First-principles data

| Crystal | Space group | System | experiment | Method | Remark | Result |
|---|---|---|---|---|---|---|
| BiHSrZn | #156 | - | - | DFT-r2SCAN | - | softest optical mode frequency at q = 0 (negative if unstable) 95.25 cm⁻¹ |
| O$_9$Si$_4$Sr | #5 | - | - | DFT-HSE06 | - | crystal density 3.733 g cm⁻³; ⟨d$_{NN}$⟩ 1.698 Å; a-axis length 6.989 Å; lattice parameter b 11.02 Å; lattice parameter c 4.369 Å; ∠(a, c) of the conventional cell 114.6 degrees |
| AlHgZr$_2$ | #123 | - | - | DFT-PBEsol | - | Θ$_D$ (elastic) 289.3 K |
| NaGaO2 | R-3m | - | - | DFT-HSE06 | - | calculated band gap E$_g$ 2.62 eV |
| Cs4NiO4 | C2/m | - | - | DFT-PBEsol | - | atomic volume 22.5 A^3/atom |
| BaCa$_3$H$_4$Mg$_4$Sb$_4$ | #107 | - | - | PET-OMAD-S (machine-learned potential) | - | heat of formation -0.68 eV/atom |
| Nb4VC4 | I4/m | - | - | MACE-MPA-0 (machine-learned potential) | - | heat of formation -0.59 eV/atom |
| In8Al2P8BiSb | Pm | +1% biaxial strain in the (010) plane | - | DFT-r2SCAN | doubtful: the gap is so narrow that the bands may be crossed or inverted | calculated band gap E$_g$ 0.06 eV |
| BeTe (beryllium telluride) | #216 | - | - | HLE17 | - | conduction-band effective mass 0.40 m₀ |
| GaNTi$_2$ | #166 | - | GaNTi2 (hexagonal, P63/mmc): bulk modulus = 189 GPa (fit to compression data up to about 50 GPa) | MACE-MPA-0 (machine-learned potential) | - | compression modulus 146 GPa |
| CoInMgZr | #216 | on the lattice of MgZrIrIn | - | rev-vdW-DF2+SOC | doubtful | highest spin moment of any atom 0.000 μ_B |
| MoSe$_3$TeTi | #8 | - | - | r2SCAN+rVV10 | - | crystal density 6.242 g cm⁻³; ⟨d$_{NN}$⟩ 2.564 Å; a-axis length 14.20 Å; lattice parameter b 3.475 Å; lattice parameter c 6.030 Å; ∠(a, c) of the conventional cell 114.6 degrees |
| L10 FeNi | #123 | at 2 GPa | FeNi (alloy, Fm-3m) at ambient pressure: ordered moment = 2.6 μB (for Fe, neutron diffuse scattering) | DFT (LDA) | - | density of states within about 0.2 eV of the Fermi energy 0.658 states/eV per atom; average band velocity magnitude at E$_F$ 4.353 10⁵ m/s; spin polarisation near the Fermi level -25.02 %; highest spin moment of any atom 2.469 μ_B |
| Cu2CrCl6 | R3 | - | - | rev-vdW-DF2+SOC | - | density of states within about 0.2 eV of the Fermi energy 0.830 states/eV per atom; highest spin moment of any atom 2.570 μ_B; maximum magnitude of the site-projected orbital moment 0.118 μ_B |
| Cu$_2$O$_2$Se$_2$Sr$_2$Zn | #139 | - | - | DFT-r2SCAN | - | atomic volume 16.9 A^3/atom |
| HfN$_6$WZr$_4$ | #12 | - | - | DFT-PBEsol | - | calculated band gap E$_g$ 0.00 eV |
| C26H16O2 | P21/c | +1% biaxial strain in the (010) plane | - | non-SCC DFTB+LJ (tight binding) | - | calculated band gap E$_g$ 2.49 eV |
| FeGe$_2$Mg$_6$ | #189 | -4.5% biaxial strain in the (11-20) plane, other dimensions held | - | BEEF-vdW | - | density of states within about 0.2 eV of the Fermi energy 0.328 states/eV per atom; spin polarisation near the Fermi level -5.07 %; highest spin moment of any atom 1.878 μ_B |
| C22H14 | P-1 | at 0.5 GPa | C22H14 (P-1) at ambient pressure: optical gap = 1.84 eV (single crystal, 20 K, transmission EELS) | HSE06+D3 | - | calculated band gap E$_g$ 1.19 eV |
| CuO | Cmce | +1% uniaxial strain along [100], other dimensions held | - | MACE-MPA-0 (machine-learned potential) | doubtful: it relaxed to a cell whose proportions differ from the given one's by over 8% | strain energy 1.297 meV per atom; tension-positive uniaxial stress 3.677 GPa |
| Zr4V2Ge5 | Ibam | - | - | r2SCAN+rVV10 | doubtful: it includes the strain energy of another functional's geometry | heat of formation -0.78 eV/atom |
| LaMoN$_3$ | #11 | - | - | CHGNet 0.3.0 (machine-learned potential) | - | atomic volume 17.1 A^3/atom |
| AgCu | R-3m | - | - | vdW-DF-cx | - | atomic volume 14.3 A^3/atom |
| Al$_5$CuRh$_4$ | #123 | -1.2% biaxial strain in the (001) plane | - | DFT-r2SCAN | - | perpendicular strain ε$_⊥$ along the (001) normal 1.128 % |